Computed values

Compound & Symmetry & System & Functional & Remark & Mean atomic volume [Å³ per atom] & lab value \\
\hline
AuClI$_{2}$K$_{4}$ & P$\bar{1}$ & - & DFT (PBEsol) & - & 38.4 & - \\
Al$_{2}$In$_{2}$Se$_{3}$Te & Pm & - & SevenNet-l3i5+D3(BJ) (machine-learned potential) & - & 28.4 & - \\
ordered Zr$_{0.75}$Ti$_{0.25}$Se & Fdd2 & - & DFT (PBEsol) & - & 18.6 & - \\
Ag2VPO6 & C2/m & +2% biaxial strain in the (100) plane & DFT (r2SCAN) & - & 12.5 & unstrained Ag2VPO6 (C2/m): volume 12.33 Å³/atom (diffraction) \\
NbTaZr & P3m1 & - & WC & - & 18.9 & - \\
InPt$_{2}$SiZn$_{4}$ & P$\bar{6}$m2 & - & DFT (PBEsol) & - & 16.1 & - \\
Au$_{4}$BiSbSn$_{2}$ & Fmmm & - & PET-MAD-S 1.6 (machine-learned potential) & - & 23.9 & - \\
AgCu4In3 & P3m1 & - & MACE-MPA-0 (machine-learned potential) & - & 18.0 & - \\
InO$_{3}$Sn & P$\bar{3}$1m & - & r2SCAN+D3(BJ) & - & 17.1 & - \\
copper(I) dicyanamide & Cmcm & -1% axial strain in the [001] direction & rev-vdW-DF2 & - & 13.4 & - \\
TiMoCo6 & P-6m2 & -1% biaxial strain in the (0001) plane & SevenNet-l3i5 (machine-learned potential) & - & 11.4 & - \\
AgVZr$_{2}$ & P4/mmm & - & N12 & - & 18.8 & - \\
AlCZr$_{2}$ MAX phase & - & - & hybrid DFT (HSE06) & - & 17.2 & - \\
Co2Pt & Cmcm & spins parallel & DFT (r2SCAN) & - & 12.4 & - \\
Bi$_{2}$CaO$_{6}$Zr & R3 & - & MACE-MPA-0+D3(BJ) (machine-learned potential) & - & 15.2 & - \\
L10 FeNi & - & +1.2% axial strain in the [001] direction & PET-OMat-S (machine-learned potential) & - & 11.2 & unstrained FeNi (P4/mmm): volume 11.49 Å³/atom (diffraction) \\
SmMgPO & R-3m & - & MACE-MPA-0 (machine-learned potential) & - & 18.4 & - \\
Bi$_{3}$Cd$_{4}$K & P4/mmm & - & DFT (r2SCAN) & - & 32.5 & - \\
CGe$_{6}$Si$_{5}$ & P3m1 & - & DFT (r2SCAN) & - & 19.9 & - \\
LiNi2 & Imma & - & r2SCAN+rVV10 & - & 10.5 & - \\
O1-NiO2 & P-3m1 & - & r2SCAN+rVV10 & - & 9.6 & - \\
Sr2ScIn3O8 & R-3m & - & r2SCAN+rVV10 & - & 14.8 & - \\
chalcopyrite BCuSe$_{2}$ & I$\bar{4}$2d & (100)-plane biaxial strain: -0.5% & DFT (r2SCAN) & - & 16.8 & - \\
Ta$_{3}$W$_{13}$ & Amm2 & +1% axial strain in the [010] direction & DFT (r2SCAN) & - & 16.4 & - \\
In$_{3}$N$_{7}$Sc$_{4}$ & I4/mmm & pressure: 12 GPa & DFT (PBEsol) & - & 11.2 & - \\
KRhSe$_{2}$ & R$\bar{3}$m & - & PET-OMAD-S (machine-learned potential) & - & 22.1 & - \\
AlHfPd$_{6}$ & P4/mmm & - & DFT (r2SCAN) & - & 15.2 & - \\
Ti2SnPtS8 & P2/m & +0.5% biaxial strain in the (001) plane & GFN1-xTB (tight binding) & doubtful: it relaxed to a cell whose proportions differ from the given one's by over 8% & 16.7 & - \\
ScTiCu4In2 & P4/mmm & P4/mmm order with 67% unlike pairs & DFT (PBEsol) & - & 15.6 & - \\
SeSiSn & P4/nmm & - & DFT (r2SCAN) & - & 22.7 & - \\
As$_{5}$Ga$_{6}$InP$_{2}$ & Imm2 & - & DFT (r2SCAN) & - & 22.8 & - \\
Al$_{2}$AsGa$_{3}$P$_{4}$ & R3m & (0001)-plane biaxial strain: +0.5% & DFT (PBEsol) & - & 20.9 & - \\